| Compound | Space group | System | Method | Remark | Result | expt. |
|---|---|---|---|---|---|---|
| rock salt VN | Fm-3m | - | PBEsol | - | volume 8.5 Å³/atom | volume = 8.82 Å³/atom (293 K, diffraction) |
| MgZn3O4 | P3m1 | at 6 GPa | MACE-MPA-0+D3(BJ) (machine-learned potential) | - | volume 11.6 Å³/atom | - |
| AgCuO$_{4}$ | Amm2 | external pressure of 5 GPa | PBEsol | - | lattice constant a 4.162 Å; lattice constant b 2.949 Å; lattice constant c 9.614 Å; density 6.626 g/cm³; mean distance to the nearest neighbour 1.965 Å; shortest distance from Ag to its first shell of neighbours 2.015 Å | - |
| SbSe | P6$_{3}$/mmc | - | PBE | doubtful | density of states within about 0.2 eV of the Fermi level 0.481 states/eV per atom; mean Fermi velocity 7.603 10⁵ m/s | - |
| InGa2AlS6 | R3 | - | HSE06@PBE | - | theoretical band gap 2.02 eV | - |
| Ba3ZrTi2O9 | Cmm2 | at 7.5 GPa | PBEsol | doubtful | hole mass (harmonic mean over directions) 1.122 m_e | - |
| zircon (ZrSiO$_{4}$) | - | +1.5% biaxial strain in (100), no Poisson relaxation | PBEsol | - | hole mass (harmonic mean over directions) 2.389 m_e; energy relative to the unstrained cell 8.047 meV/atom; mean in-plane stress, positive in tension 8.093 GPa | - |
| FeGa | Pm-3m | - | r²SCAN | - | density of states within about 0.2 eV of the Fermi level 0.993 states/eV per atom; mean Fermi velocity 3.636 10⁵ m/s; spin polarisation near the Fermi level -72.78 %; largest spin moment on one atom 2.421 μB | - |
| BaBi$_{2}$Co$_{2}$O$_{7}$ | C2 | - | r²SCAN | - | largest spin moment on one atom 2.890 μB | - |
| PdNi$_{5}$Sn$_{2}$ | Pmm2 | shear strain of +6.75% between the [100] and [010] directions | PBE | - | mean distance to the nearest neighbour 2.558 Å; shortest distance from Ni to its first shell of neighbours 2.523 Å; longest distance from Ni to its first shell of neighbours 2.900 Å | - |
| Ba$_{2}$CaTi$_{3}$O$_{9}$ | Cmmm | shear strain of +3.6% between the [001] and [100] directions | rigid-ion Morse (force field) | - | energy relative to the unstrained cell 6.257 meV/atom; shear stress 4.510 GPa | - |
| TiSn$_{2}$S$_{3}$Se$_{3}$ | P3m1 | biaxial ε$_{∥}$ = -1.6%, (0001) plane | LDA | - | density of states within about 0.2 eV of the Fermi level 0.105 states/eV per atom | - |
| ordered W$_{0.5}$Mo$_{0.5}$Se$_{2}$ | - | freestanding sheet, biaxial in-plane strain ε = +1% | PBEsol | - | ionization potential 5.30 eV | - |
| Sn2Sb2Te5 | R3m | +2% biaxial strain in the (0001) plane, other dimensions held | rev-vdW-DF2 | - | theoretical band gap 0.00 eV | - |
| GeSc$_{4}$Te$_{7}$ | P-3m1 | biaxial ε$_{∥}$ = -0.8%, (0001) plane | HSEsol | - | theoretical band gap 1.02 eV | - |
| pyrochlore AgTaO$_{3}$ | - | biaxial ε$_{∥}$ = +2.4%, (110) plane | r²SCAN | doubtful: the result may have an error that comes from the set-up or the analysis | hole mass (harmonic mean over directions) 1.394 m_e | - |